Calculated properties

At the PET-OMat-S (machine-learned potential) level, CdZnO2 (R3m) ((0001)-plane biaxial strain: -1%) (remark: without LO-TO splitting) shows a highest Γ-point phonon frequency of 524 cm-1.
According to PET-OMAD-S (machine-learned potential), In2Al2AsSb3 (Pmm2) (remark: without LO-TO splitting) has a highest Γ-point phonon frequency of 322 cm-1.
According to DFT (PBEsol), TiSiO4 (F-43m) (remark: without LO-TO splitting) has a highest Γ-point phonon frequency of 1071 cm-1.
According to DFT (PBE), TiS (P63/mmc) (+1.5% biaxial strain in the (0001) plane) (remark: without LO-TO splitting) has a highest Γ-point phonon frequency of 339 cm-1.
According to PET-OMat-S+D3(BJ) (machine-learned potential), Y3Sc2InN6 (P2/m) (remark: without LO-TO splitting) has a highest Γ-point phonon frequency of 624 cm-1.
At the DFT-LDA level, CoNiAl2 (P4/mmm) (at 4 GPa) (remark: without LO-TO splitting) shows a highest Γ-point phonon frequency of 410 cm-1.
According to DFT (PBE), InGaZnO4 (R3m) (remark: without LO-TO splitting) has a highest Γ-point phonon frequency of 601 cm-1.
According to CHGNet 0.3.0 (machine-learned potential), TiCrO4 (Pmn21) (remark: without LO-TO splitting) has a highest Γ-point phonon frequency of 666 cm-1.
According to DFT (PBEsol), PbSnSbCl (R3m) ((0001)-plane biaxial strain: +1%) (remark: without LO-TO splitting) has a highest Γ-point phonon frequency of 130 cm-1.
At the SevenNet-l3i5 (machine-learned potential) level, LiPtGa2 (Fm-3m) (remark: without LO-TO splitting) shows a highest Γ-point phonon frequency of 317 cm-1.
At the GFN1-xTB (tight binding) level, rock salt AlP (remark: without LO-TO splitting) shows a highest Γ-point phonon frequency of 208 cm-1. As measured, AlP (zincblende, F-43m) has a zone-centre TO phonon of 54.62 meV (300 K).
According to DFT (PBEsol), In2GaAlN4 (I-4) (under biaxial strain of +3% in the (001) plane, other dimensions fixed) (remark: without LO-TO splitting) has a highest Γ-point phonon frequency of 608 cm-1.
According to DFT (PBE), InTiO3 (Pm-3m) (remark: without LO-TO splitting) has a highest Γ-point phonon frequency of 502 cm-1.
At the PET-OMat-S (machine-learned potential) level, ScN (P63mc) (at the lattice parameters of InN) (remark: without LO-TO splitting) shows a highest Γ-point phonon frequency of 507 cm-1. Experimentally, ScN (Fm-3m) has a highest zone-centre phonon of 340.7 cm⁻¹ (film, spectroscopic ellipsometry).
According to LDA+SOC, In3SbP2 (I-4m2) ((110)-plane biaxial strain: -1.5%) (remark: without LO-TO splitting) has a highest Γ-point phonon frequency of 312 cm-1. Measurements on In3SbP2 (alloy, F-43m) find a highest zone-centre phonon of 295 cm⁻¹ (film, room-temperature Raman scattering).
According to r2SCAN meta-GGA, fluorite-type ScH2 (Fm-3m) (under biaxial strain of +3% in the (001) plane, other dimensions fixed) (remark: without LO-TO splitting) has a highest Γ-point phonon frequency of 1175 cm-1.